Calculated properties

Formula & Space group & Case & Functional & Remark & Calculated Eg [eV] & experimental value \\
\hline
Ba2TiO4 & Fmm2 & - & HSE06 & - & 3.63 & - \\
BaCaO4 & P4/mbm, No. 127 & - & HSE06 & - & 3.61 & - \\
HfCa6S8 & Fm-3m, No. 225 & - & r2SCAN & - & 2.68 & - \\
Sn2TeI2 & R-3m & - & HSE06 & - & 1.26 & - \\
Ba3RbTe3Br & P4/mmm, No. 123 & - & HSE06 & - & 2.44 & - \\
Sn2BeMgAs4 & I-4, No. 82 & - & DD-r²SCANH with spin-orbit coupling & - & 1.23 & - \\
Al7In2Zn16Ag7Te32 & Cm, No. 8 & no spin & HSEsol & - & 1.35 & - \\
AgTmS2 & Pnma, No. 62 & - & HSE06 & 4f levels left out & 3.09 & - \\
TaBiLi2O6 & Pc, No. 7 & - & HSE06 & - & 2.63 & - \\
Ba4Sb2O & Pcca, No. 54 & - & an optimally tuned hybrid with spin-orbit coupling & - & 1.20 & - \\
In4GaAs5 & I-4 & - & HSEsol & - & 0.57 & Ga0.2In0.8As (alloy, F-43m): band gap = 0.51 eV (film, 300 K, direct, epitaxial single crystal on (100) GaAs, n = 1e17 to 1e18 cm-3, electroreflectance) \\
AlGaCu2O4 & Pbcn, No. 60 & - & HSE06 & - & 2.98 & CuAl0.5Ga0.5O2 (alloy, R-3m): band gap = 2.84 eV (optical absorption) \\
TiCdYO4F & Pnma, No. 62 & - & HSE06 & - & 3.94 & - \\
MoO3 & I-42d & - & DD-r²SCANH with spin-orbit coupling & - & 4.06 & MoO3 (Pnma): band gap = 2.9 eV (crystalline) \\
In2LiS3Cl & P4332, No. 212 & - & r²SCAN+rVV10 & - & 2.53 & - \\
Pt7Rh2Sc3 & P4/mmm, No. 123 & - & r2SCAN & - & 0.00 & - \\